Calculated properties

Task: estimate the r2SCAN+rVV10 result for Mo3 V5 (110) (P4/mmm) (4.3 Å film).
Answer: surface formation energy 3.1 J/m2

Q: What does HSE06 hybrid DFT give for Hf1 N4 Ti2 Zr1 (110) (P4mm) (4.4 Å film) (remark: doubtful: it includes the strain energy of another functional's geometry)?
A: The surface formation energy is 1.5 J/m2.

Task: estimate the vdW-DF3-opt1 result for Ag2 Ta3 (Fmmm).
Answer: average DOS within approximately ±0.4 eV of the Fermi level 0.595 states/eV per atom

Task: estimate the optB88-vdW result for a substitutional Bi impurity at the In site (BiIn) in In1 S1 (Pnnm) (1 in 16).
Answer: theoretical largest E_g near the Fermi energy 0.397 eV and theoretical HOMO-LUMO energy gap ΔE_HL 0.397 eV
Experimentally, undoped In1 S1 (orthorhombic, Pnnm) has a band gap of 1.9 eV.

Q: What does r2SCAN meta-GGA give for LaCoPoO6 (P312)?
A: The lowest zone-center optical phonon frequency (negative if imaginary) is 115.1 cm^-1.

Task: estimate the DFT (PBEsol) result for a substitutional Co impurity at the Pd site (CoPd) (site 1 of 3) in Au3 Cu1 Pd2 (C2/m) (1 in 12) (remark: doubtful).
Answer: substitution energy 1.0 eV

Q: What does DFT (PBEsol) give for N4 Ti1 V1 Zr1 (Cmc21)?
A: The average DOS within approximately ±0.4 eV of the Fermi level is 0.315 states/eV per atom.

Q: What does MACE-MPA-0 (machine-learned potential) give for the (010) surface of CeSi (Pnma) (3.8 Å film)?
A: The surface formation energy is 1.0 J/m2.

Task: estimate the r2SCAN+SOC result for a substitutional Sn impurity at the Zr site (SnZr) (site 2 of 4) in C2 N3 Nb1 Zr4 (R3m) (6.25% Sn) (remark: doubtful: the cells may differ in a second way, such as a distortion that only some of them made, so their differences needn't come from the stated change).
Answer: average DOS within approximately ±0.4 eV of the Fermi level 0.251 states/eV per atom

Task: estimate the HISS result for Co2 Si2 Y1 (100) (I4/mmm) (9.6 Å film) (remark: doubtful: it includes the strain energy of another functional's geometry).
Answer: surface formation energy 2.7 J/m2

Task: estimate the vdW-DF3-opt1 result for Ca5 Ga2 In1 (I4/mcm) (remark: doubtful: it includes the strain energy of another functional's geometry).
Answer: formation energy from the elements -0.4 eV atom⁻¹

Q: What does HSE06+D3(BJ) give for B substituting for S (site 3 of 3) in Pt2S3 (C2/m) (1 in 18)?
A: The average DOS within approximately ±0.4 eV of the Fermi level is 0.155 states/eV per atom.

Task: estimate the r2SCAN meta-GGA result for Al5 Ba1 Pd2 (010) (Immm) (14.6 Å film).
Answer: average nearest-neighbor distance ⟨d_NN⟩ 2.601 Å, film thickness (nucleus to nucleus) 13.31 Å and minimum nearest-neighbour distance 2.363 Å

Q: What does r2SCAN meta-GGA give for Sc2Ni4Pt4ZnAu (Pmm2)?
A: The mass density is 12.81 g/cm^3, the average nearest-neighbor distance ⟨d_NN⟩ is 2.565 Å, the average bond length from Au to its 16 closest atoms is 2.979 Å and the average bond length from Zn to its 16 closest atoms is 2.963 Å.

Task: estimate the HSE06 hybrid DFT result for N1 Ti1 Zr2 (Immm) (remark: doubtful: it includes the strain energy of another functional's geometry).
Answer: formation energy from the elements -1.0 eV atom⁻¹

Task: estimate the AM05 result for a substitutional Co impurity at the Pt site (CoPt) (site 3 of 5) in Pd3 Pt12 Ru1 (P4/mmm) (1 in 24).
Answer: average DOS within approximately ±0.4 eV of the Fermi level 1.465 states/eV per atom, spin polarization near the Fermi level -5.12 % and largest atomic spin magnetic moment 2.068 Bohr magnetons

Q: What does r2SCAN+rVV10 give for Cd substituting for Ni in O1-NiO2 (P-3m1) (11.1% Cd)?
A: The theoretical largest E_g near the Fermi energy is 0.210 eV and the theoretical HOMO-LUMO energy gap ΔE_HL is 0.210 eV.

Q: What does vdW-DF-cx give for Cr1 Ru1 Ta6 (100) (I4/mmm) (11.2 Å film)?
A: The work function Φ is 4.2 eV.

Task: estimate the r2SCAN meta-GGA result for Ag2 Au1 Rb1 Se2 (C2/m).
Answer: hole effective mass m_h* harmonically averaged over directions 0.533 m_e, Voigt–Reuss–Hill shear modulus 8.01 GPa, Young's modulus (Voigt–Reuss–Hill average) 20.22 GPa, ΔH_mix relative to RbAg3Se2 (P-3m1) and RbAu3Se2 (P-3m1) -15.72 meV atom⁻¹, Hill-averaged Poisson ratio 0.262 and speed of sound (longitudinal, polycrystalline) 2.049 km s⁻¹

Q: What does MS0 give for a substitutional Nb impurity at the In site (NbIn) in In1 N1 (1 in 18) (remark: doubtful: it includes the strain energy of another functional's geometry)?
A: The substitution energy is -1.7 eV.

Task: estimate the PET-OMat-S (machine-learned potential) result for a neutral Ta vacancy (next to 10 Co, 3 Ni and 3 Ta) in Ta2MoCo8Ni (P3m1) (36-atom cell, from the pure elements).
Answer: E_f 3.3 eV

Task: estimate the SevenNet-0 (machine-learned potential) result for Au3 Cu2 (Immm) (remark: doubtful: it relaxed to a cell whose proportions differ from the given one's by over 8%).
Answer: formation energy from the elements 0.0 eV atom⁻¹

Task: estimate the DFT (PBEsol) result for As1 Hf1 P1 Zr1 (11-20) (R3m) (5.5 Å film).
Answer: work function Φ 4.1 eV

Task: estimate the HSEsol result for Ag1 Br3 (R-3m).
Answer: theoretical smallest valence-to-conduction band gap at the same k-point 1.138 eV

Q: What does HSE06 hybrid DFT give for a substitutional Al impurity at the Be site (AlBe) in Be1 F4 Sr1 (P21/c) (1 in 8)?
A: The theoretical largest E_g near the Fermi energy is 6.351 eV, the theoretical HOMO-LUMO energy gap ΔE_HL is 2.488 eV, the net μ_spin per cell is 1 Bohr magnetons and the largest atomic spin magnetic moment is 0.089 Bohr magnetons.

Q: What does DFT (PBEsol) give for Cd2 S1 Se1 Te2 Zn2 (Amm2)?
A: The average bond length from Zn to its 4 closest atoms is 2.528 Å.

Q: What does HISS give for the (100) surface of Li2EuGeS4 (I-42m) (6.5 Å film)?
A: The theoretical energy gap is 3.0 eV.
In experiments on bulk Li2EuGeS4 (I-42m), the optical gap is 2.54 eV (reported as an indirect gap, at an unstated temperature).

Task: estimate the DD-r2SCANH result for As1 Ba2 Cu1 O1 (P21/m).
Answer: theoretical energy gap 1.4 eV

Q: What does PET-OMat-S (machine-learned potential) give for TiTa5Pt2 (P-4m2)?
A: The formation energy from the elements is -0.5 eV atom⁻¹.

Q: What does r2SCAN+D3(BJ) give for the neutral Al vacancy (VAl) (site 1 of 3) in Al3 Ga4 N8 Sc1 (Cm) (32-atom cell, from the pure elements) (remark: doubtful: the cell, or its vacuum, may be too small for this result)?
A: The E_f is 9.1 eV.

Task: estimate the rev-vdW-DF2 result for the (110) surface of ThSi2-type YSi2 (I41/amd) (13.8 Å film) (remark: doubtful: it includes the strain energy of another functional's geometry).
Answer: surface formation energy 1.0 J/m2

Q: What does MACE-MPA-0 (machine-learned potential) give for As substituting for Se (site 3 of 3) in Mg3Zn5S5Se3 (Pm) (1 in 6)?
A: The substitution energy is 1.8 eV.